Calculated properties

Compound & Space group & System & Theory & Remark & Volume per atom [A^3/atom] & experiment \\
\hline
AlZn$_3$ScO$_6$ & R3m, No. 160 & under 4.5 GPa pressure & PET-OMat-S (machine-learned potential) & - & 11.3 & - \\
GaAl$_3$BP$_5$ & Cm, No. 8 & under uniaxial strain of +2% in the [001] direction & HSE06 & - & 18.6 & - \\
C$_2$MgN$_2$Se$_2$ & P2$_1$/c, No. 14 & under 1.5 GPa pressure & rVV10 & - & 18.1 & - \\
CuNi$_3$Fe$_2$ & P4/mmm, No. 123 & +1.5% equibiaxial strain in (110) & PBEsol & - & 10.9 & - \\
Mo$_8$Ta & I4/mmm, No. 139 & +1.5% equibiaxial strain in (100) & r2SCAN & - & 16.2 & - \\
Ga6Al2Se5S3 & P3m1 & - & rev-vdW-DF2 & - & 23.7 & - \\
chalcopyrite copper gallium ditelluride & - & under uniaxial strain of +3% in the [100] direction & r2SCAN & - & 27.6 & - \\
AlCoFe$_2$C & P4/mmm, No. 123 & - & PBEsol & - & 10.1 & - \\
SnAg$_2$CaSe$_4$ & I$\bar{4}$2m, No. 121 & - & PBEsol & - & 28.4 & - \\
D019 Co$_3$Mo & - & - & PBEsol & - & 11.1 & volume 11.69 Å³/atom (diffraction) \\
C26H8I2F14N2O4 & P-1 & - & SevenNet-l3i5+D3(BJ) (machine-learned potential) & - & 11.9 & - \\
Zn$_2$HgTe$_3$ & Cm, No. 8 & ordered variant in Cm & r2SCAN & - & 30.7 & - \\
Al$_4$NiCo$_5$Ti$_2$ & I4/mmm, No. 139 & - & HISS & doubtful: the cells may differ in a second way, such as a distortion that only some of them made, so their differences needn't come from the stated change & 11.6 & - \\
Hf3B2N & P-3m1 & - & PBEsol & - & 12.8 & - \\
Sn$_3$Ag$_5$ & C2/m, No. 12 & - & PBEsol & - & 19.8 & - \\
RuCs$_4$O$_4$ & C2/m, No. 12 & - & r2SCAN & - & 24.7 & - \\